Simulation summary

At the GGA-PBEsol level, Co4AgPd (P4/mmm) shows an E_form of 0.17 eV per atom.
According to SevenNet-l3i5 (machine-learned potential), Hf2VCr2N5 (R3m) has an E_form of -1.06 eV per atom.
According to vdW-DF-C09, Sc4In3N7 (I4/mmm, tetragonal) (I4/mmm configuration, 38% heteroatomic pairs) (remark: doubtful: it includes the strain energy of another functional's geometry) has an E_form of -1.43 eV per atom.
At the PET-OMAD-S (machine-learned potential) level, Ag5Ga3 (C2/m, monoclinic) shows an E_form of -0.03 eV per atom.
According to HSE, Nb2Ga (I4/mmm, tetragonal) has an E_form of -0.26 eV per atom.
According to MACE-MPA-0 (machine-learned potential), Ti3Co8Al (P3m1) has an E_form of -0.31 eV per atom.
At the GGA-PBEsol level, Ti2Co4ZnAl (P4/mmm) shows an E_form of -0.46 eV per atom.
According to GGA-PBEsol, CsCdGaP2 (C2/m, monoclinic) has an E_form of -0.28 eV per atom.
According to r²SCAN, W2HfS2Se4 (P3m1, trigonal) (remark: doubtful: it includes the strain energy of another functional's geometry) has an E_form of -0.84 eV per atom.
At the r²SCAN+D3(BJ) level, AuS2Br (C2221, orthorhombic) shows an E_form of -0.21 eV per atom.
At the r²SCAN level, Ta2MoO8 (Cmm2, orthorhombic) shows an E_form of -2.73 eV per atom.
At the RPA@r²SCAN level, Hf2WS2Se4 (P3m1, trigonal) (remark: doubtful: it includes the strain energy of another functional's geometry) shows an E_form of -1.13 eV per atom.
According to MACE-MPA-0 (machine-learned potential), LiRuS3 (R-3, rhombohedral) has an E_form of -0.46 eV per atom.
At the r²SCAN level, Hf2Fe6B (Fm-3m, cubic) shows an E_form of 0.03 eV per atom.
At the rev-vdW-DF2 level, NbO3 (P21/m) shows an E_form of -2.23 eV per atom.
According to LAK, Au8In2Bi (P-1, triclinic) (remark: doubtful: it includes the strain energy of another functional's geometry) has an E_form of 0.00 eV per atom.
At the MS-B86bl level, Ba4SO3 (P-43m) shows an E_form of -2.28 eV per atom.
At the SevenNet-l3i5 (machine-learned potential) level, ordered Hf0.5Ti0.5O2 (P-4m2, tetragonal) shows an E_form of -3.16 eV per atom. In experiments on HfTiO4 (orthorhombic alpha-PbO2 type, disordered, Pbcn), the formation enthalpy is -2034 kJ/mol (powder, 298 K, oxide-melt solution calorimetry with tabulated oxide enthalpies).
According to GGA-PBEsol, CsRbPdSe2 (C2/m, monoclinic) (C2/m configuration, 43% heteroatomic pairs) has an E_form of -0.90 eV per atom.
According to r²SCAN, Pt2Ni3TiAl6 (Amm2, orthorhombic) has an E_form of -0.71 eV per atom.
According to SevenNet-l3i5 (machine-learned potential), MoCo3Si2 (P4/mmm, tetragonal) has an E_form of -0.39 eV per atom.
According to HSE, In4SeS2 (R-3m, rhombohedral) (remark: doubtful: it includes the strain energy of another functional's geometry) has an E_form of -0.39 eV per atom.
At the GGA-PBEsol level, BaAgF6 (C2/m, monoclinic) shows an E_form of -2.03 eV per atom.
At the r²SCAN level, MnNi2 (C2/m) shows an E_form of -0.12 eV per atom.
At the SevenNet-0 (machine-learned potential) level, FeNiGa2 (P4/mmm, tetragonal) shows an E_form of -0.27 eV per atom.
At the GGA-PBEsol level, MnFe (P-3m1, trigonal) shows an E_form of 0.03 eV per atom.
At the PET-MAD-S 1.6 (machine-learned potential) level, Y6Bi5S (C2/m, monoclinic) shows an E_form of -1.31 eV per atom.
According to SG4, Pb3HgSSe3 (Cm, monoclinic) has an E_form of -0.39 eV per atom.
According to rev-vdW-DF2, ScNbF8 (Amm2, orthorhombic) has an E_form of -3.47 eV per atom.
According to HSE, Ni3Pt5Si4 (C2, monoclinic) (remark: doubtful: it includes the strain energy of another functional's geometry) has an E_form of -0.69 eV per atom.
According to PET-OMat-S (machine-learned potential), Nb5Pt (C2/m, monoclinic) has an E_form of -0.23 eV per atom.
According to r²SCAN, MgHgZn2Te2Se2 (P1) has an E_form of -0.70 eV per atom.